Simulation summary

DFT (r2SCAN) run on TiVMn (space group Imma) finished: largest site-resolved magnetic moment = 2.42 μ_B, saturation magnetisation μ_0M_s = 0.07 T, magnitude of the spin polarization at the Fermi level = 46 %
DFT (r2SCAN) run on Na6CuPd2O6 (space group Immm) (remark: the magnetic order is undecided) finished: largest site-resolved magnetic moment = 0.60 μ_B, saturation magnetisation μ_0M_s = 0.06 T, FM stabilisation energy against the most favourable competing order = 0.0 meV per magnetic atom
r2SCAN+U run on NiMn(AsO4)F (space group C2/c) finished: largest site-resolved magnetic moment = 4.23 μ_B, saturation magnetisation μ_0M_s = 0.00 T, FM stabilisation energy against the most favourable competing order = -13 meV per magnetic atom
DFT (PBEsol) run on LaCoSi (space group P4/nmm) (remark: the magnetic order is undecided) finished: largest site-resolved magnetic moment = 0.34 μ_B, saturation magnetisation μ_0M_s = 0.06 T, magnitude of the spin polarization at the Fermi level = 46 %, FM stabilisation energy against the most favourable competing order = 0.0 meV per magnetic atom
r2SCAN+U run on MnOF2 (space group C2/c) finished: largest site-resolved magnetic moment = 3.14 μ_B, saturation magnetisation μ_0M_s = 0.79 T, magnitude of the spin polarization at the Fermi level = 100 %, FM stabilisation energy against the most favourable competing order = 27.7 meV per magnetic atom
DFT (r2SCAN) run on LiMnSe2 (space group P-6m2) finished: largest site-resolved magnetic moment = 4.07 μ_B, saturation magnetisation μ_0M_s = 0.55 T, magnitude of the spin polarization at the Fermi level = 58 %, FM stabilisation energy against the most favourable competing order = 37 meV per magnetic atom
DFT (PBE) run on ZrCrSi (space group P4/nmm) finished: largest site-resolved magnetic moment = 1.70 μ_B, saturation magnetisation μ_0M_s = 0.00 T, magnitude of the spin polarization at the Fermi level = 0.0 %, FM stabilisation energy against the most favourable competing order = -49.6 meV per magnetic atom
r2SCAN+U+rVV10 run on Sr2FeO4 (space group P4/nmm) (remark: the magnetic order is undecided) finished: largest site-resolved magnetic moment = 3.70 μ_B, saturation magnetisation μ_0M_s = 0.00 T, magnitude of the spin polarization at the Fermi level = 0.0 %, FM stabilisation energy against the most favourable competing order = -1.7 meV per magnetic atom [experiment: Sr2FeO4 (I4/mmm): ordered moment = 2.65 μB (for Fe, 1.8 K, neutron powder diffraction)]